DFT results

When MgCu2 (Fd-3m) is measured, a = 7.03 Å (C15 (Cu2Mg type)). Calculations on MgCu2 (space group Fd-3m) with RPBE yield a unit-cell parameter a of 7.126 angstrom.

Experiment gives MnNi (P4/mmm) a = 2.61, c = 3.49 Å (diffraction). Calculations on MnNi (space group P4/mmm) with PBE yield a unit-cell parameter a of 2.555 angstrom and a c of 3.583 angstrom.

When La2O2(SO4) (C2/c) is measured, a = 14.362, b = 4.288, c = 8.391 Å (single crystal, single-crystal diffraction, on the paper's own axes). Calculations on La2O2(SO4) (space group C2/c) with MS2 yield a unit-cell parameter a of 14.373 angstrom, a length of lattice vector b of 4.265 angstrom, a c of 8.356 angstrom and a unit cell parameter beta of 107.01 °.

Experimentally, CuGaSe2 (I-42d) has a = 5.61 Å (chalcopyrite, 300 K). With r2SCAN, we obtain for chalcopyrite CuGaSe2 (space group I-42d) a unit-cell parameter a of 5.609 angstrom.

Experiment gives OsP2 (Pnnm) a = 5.084, b = 5.874, c = 2.904 Å (single crystal, 120 K, single-crystal X-ray diffraction, on the paper's own axes). With vdW-DF3-opt2, we obtain for marcasite-type OsP2 (space group Pnnm) a unit-cell parameter a of 5.118 angstrom, a length of lattice vector b of 5.922 angstrom and a c of 2.937 angstrom.

Calculations on BaLa2In2S7 (space group Pbam) with PBEsol yield a unit-cell parameter a of 11.488 angstrom, a length of lattice vector b of 12.256 angstrom and a c of 4.046 angstrom.

Measurements on FePt (P4/mmm) find a = 2.719, c = 3.722 Å (ordered FePt, small tetragonal cell). With BLYP, we obtain for L10 FePt (space group P4/mmm) a unit-cell parameter a of 2.780 angstrom and a c of 3.826 angstrom.

As measured, SrHfO3 (Pnma) has a = 4.069 Å (perovskite, on the paper's own axes). Calculations on orthorhombic perovskite SrHfO3 (space group Pnma) with r²SCAN+rVV10 yield a unit-cell parameter a of 5.780 angstrom, a length of lattice vector b of 8.142 angstrom and a c of 5.753 angstrom.

When SrMgSnSe4 (Fdd2) is measured, a = 21.76, b = 21.858, c = 13.406 Å (293 K, diffraction, on the paper's own axes). Calculations on SrMgSnSe4 (space group Fdd2) with revPBE+D3 yield a unit-cell parameter a of 21.475 angstrom, a length of lattice vector b of 21.669 angstrom and a c of 13.324 angstrom.

Experiment gives CoSi2 (Fm-3m) a = 5.376 Å (fluorite type). Calculations on fluorite-type CoSi2 (space group Fm-3m) with BEEF-vdW yield a unit-cell parameter a of 5.361 angstrom.

Experimentally, Bi4Si3O12 (I-43d) has a = 10.278 Å (diffraction). With SCAN, we obtain for Bi4Si3O12 (space group I-43d) a unit-cell parameter a of 10.281 angstrom.

As measured, TbMnO3 (Pnma) has a = 5.302, b = 5.856, c = 7.4 Å (orthorhombic distorted perovskite, 300 K, Pbnm setting, powder neutron diffraction, on the paper's own axes). Calculations on TbMnO3 (space group Pnma) with r2SCAN yield a unit-cell parameter a of 5.836 angstrom, a length of lattice vector b of 7.371 angstrom and a c of 5.272 angstrom.

Measurements on GeO2 (P3121) find a = 4.987, c = 5.652 Å (alpha-quartz type, 300 K, diffraction). Calculations on quartz-type GeO2 with r2SCAN yield a unit-cell parameter a of 4.988 angstrom and a c of 5.676 angstrom.

Calculations on Tl2Hg3S4 (space group C2/c) with vdW-DF3-opt2 yield a unit-cell parameter a of 11.616 angstrom, a length of lattice vector b of 6.754 angstrom, a c of 13.116 angstrom and a unit cell parameter beta of 115.03 °.

Experiment gives Cs2Sb (Pnma) a = 15.985, b = 6.319, c = 10.995 Å (diffraction, on the paper's own axes). Calculations on Cs2Sb (space group Pnma) with LAK yield a unit-cell parameter a of 16.602 angstrom, a length of lattice vector b of 6.530 angstrom and a c of 11.368 angstrom.

In experiments on ZnSb2O6 (P42/mnm), a = 4.67, c = 9.24 Å (ordoñezite). With optB88-vdW, we obtain for trirutile ZnSb2O6 a unit-cell parameter a of 4.728 angstrom and a c of 9.427 angstrom.